Simulation summary

Ge₂N₂O [Cmc2₁]
functional: vdW-DF-cx
calculated largest eigenvalue gap in the neighborhood of the Fermi level: 2.849 eV
calculated E_gap (HOMO-LUMO): 2.849 eV

Y₂Sc₃InAl₂N₈ [Pm]
functional: PET-MAD-S 1.6 (machine-learned potential)
G_VRH: 116.4 GPa
E_VRH: 289.5 GPa
Γ-point frequency of the computational cell's topmost phonon branch: 696.3 cm^-1
mixing enthalpy with respect to R3m YSc₂AlN₄ and R3m YIn₂AlN₄: 4.080 meV/atom
Hill-averaged Poisson ratio: 0.244
longitudinal sound velocity vl (polycrystalline): 8.018 km/s

Ti₅C₂N₃ [C2/m], point defect O_{C}, 1 of 6 replaced
functional: DFT (r2SCAN)
substitution energy E_sub: -3.58 eV

ordered Ga₀.₂₅Al₀.₇₅N [P3m1], point defect C_{N} (site 4 of 4), 6.25% C-doped, under +3% (0001) epitaxial strain
functional: DFT (PBEsol)
a: 3.224 angstrom
unit-cell edge length c: 9.934 angstrom
average distance from the dopant site to its 4 nearest neighbors: 1.975 angstrom
volume change per atom: 0.216 %

ScGaN2 [P3m1], (11-20) surface, 5.1 Å film
functional: hybrid DFT (HSE06)
calculated bandgap: 2.53 eV

Fe₂Co₃PtNi₂ [R3m]
functional: EAM (force field)
bulk modulus K: 161 GPa

MoSeS [C2/m]
functional: r²SCAN+rVV10
calculated largest eigenvalue gap in the neighborhood of the Fermi level: 0.846 eV
calculated E_gap (HOMO-LUMO): 0.846 eV
lab value: MoSeS (P3m1): band gap = 1.96 eV (film, 1 layer, 13 K, scanning tunnelling spectroscopy)

Al₂Ni [P-3m1]
functional: AM05
DOS near EF (about ±0.4 eV): 0.441 states/eV per atom

Nb₄C₃ [Fmmm]
functional: DFT (LDA)
DOS near EF (about ±0.4 eV): 0.430 states/eV per atom

MgZn3S2Se2 [P3m1], (11-20) surface, 6.0 Å film
functional: PBEsol+D3(BJ)
calculated direct band gap: 2.647 eV

perovskite KZnF3 [Pm-3m]
functional: DFT (LDA)
electron effective mass: 0.50 m_e

Cu [Fm-3m]
functional: revPBE
bulk modulus K: 128 GPa
lab value: bulk modulus = 139 GPa (fcc, synchrotron powder XRD under pressure)

In₃AlGa₂P₃As₃ [P31m]
functional: PET-OMat-S (machine-learned potential)
longitudinal sound velocity vl (polycrystalline): 4.707 km/s
transverse elastic wave velocity in the polycrystal: 2.640 km/s
θD from the mean sound velocity: 298.8 K

orthorhombic perovskite BaTiO₃, point defect Cs_{Ba}, +1% biaxial strain in the (001) plane, 1/6 doping
functional: DFT (LDA)
substitution energy E_sub: 5.46 eV

BeBr₂ [Ibam], point defect V_{Br}×, 30-atom supercell
functional: PBEsol+D3(BJ)
total spin magnetic moment of the cell: 1 μ_B
highest spin magnetic moment among all atomic sites: 0.074 μ_B

Sn₃SeTe₂ [P-3m1], (10-10) face, 7.6-Å-thick slab
functional: DFT (r2SCAN)
remark: doubtful: it includes the strain energy of another functional's geometry
surface energy γ: 0.23 J/m^2

YInGaAlN4 [Cm]
functional: DFT (PBEsol)
static dielectric constant ε0: 12.1

SnHfO₄ [Cmmm], (100) face, 10.2-Å-thick slab
functional: DFT (r2SCAN)
surface energy γ: 1.28 J/m^2

TiSSe [P3m1], sheet, 3 ML
functional: DFT (PBEsol)
DOS near EF (about ±0.2 eV): 0.247 states/eV per atom

ordered CdS₀.₅Se₀.₅ [P3m1], (11-20) face, 8.4-Å-thick slab
functional: DFT (r2SCAN)
conduction band minimum below the vacuum level: 4.11 eV

beta1-Cu3Al [Fm-3m]
functional: DFT (r2SCAN)
calculated bandgap: 0.00 eV

PbZrS₃ [Pnma]
functional: DFT (LDA)
a: 8.829 angstrom
unit cell dimension b: 3.721 angstrom
unit-cell edge length c: 13.59 angstrom
D_calc: 5.869 g/cm³
average nearest-neighbor distance: 2.555 angstrom
shortest nearest-neighbor distance: 2.486 angstrom
lab value: a = 9.013, b = 3.766, c = 13.924 Å (diffraction, on the paper's own axes)

Hf₂ZrCN₂ [P-3m1], (10-10) face, 5.6-Å-thick slab
functional: DFT (PBE)
surface energy γ: 2.69 J/m^2

ZrCoH₃ [Cmcm], (100) face, 3.5-Å-thick slab
functional: DFT (PBE)
total magnetic moment per atom: 0.25 Bohr magnetons per atom

ZrO₂, (001) film, film thickness ~14 Å
functional: HSE06@PBE
calculated direct band gap: 5.189 eV

MnCo₃ [Pmmm]
functional: MEAM (force field)
frequency of the lowest Γ-point optical mode (negative values denote imaginary frequencies): 131.7 cm^-1

dyscrasite (Ag₃Sb) [Pmm2], point defect Mg_{Ag} (site 3 of 3), 1 of 24 replaced
functional: DFT (PBEsol)
a: 3.231 angstrom
unit cell dimension b: 4.666 angstrom
unit-cell edge length c: 5.028 angstrom
average distance from the dopant site to its 12 nearest neighbors: 3.006 angstrom
volume change per atom: 0.401 %

NbWTe₄ [P-6m2], point defect Nb_{Te}× (next to 3 Nb), 24-atom supercell
functional: rev-vdW-DF2
DOS near EF (about ±0.4 eV): 0.328 states/eV per atom

SnCSi₆ [R3m], (11-20) face, 11.3-Å-thick slab
functional: DFT (PBE)
surface energy γ: 0.82 J/m^2

Zr₂Ga [I4/mcm], (100) face, 6.6-Å-thick slab
functional: DFT (r2SCAN)
work function φ: 3.17 eV

MgCdZnO₃ [Imm2], point defect Cu_{Cd}, 1 of 5 replaced
functional: PBE+D3(BJ)
total spin magnetic moment of the cell: 1 μ_B
highest spin magnetic moment among all atomic sites: 0.709 μ_B

Sn₂Pb₆Se₅Te₂S [Pm]
functional: DFT (r2SCAN)
remark: doubtful: it includes the strain energy of another functional's geometry
mixing enthalpy with respect to Pm Sn₂Pb₆Se₅Te₃ and Pm Sn₂Pb₆Se₅S₃: 11.20 meV/atom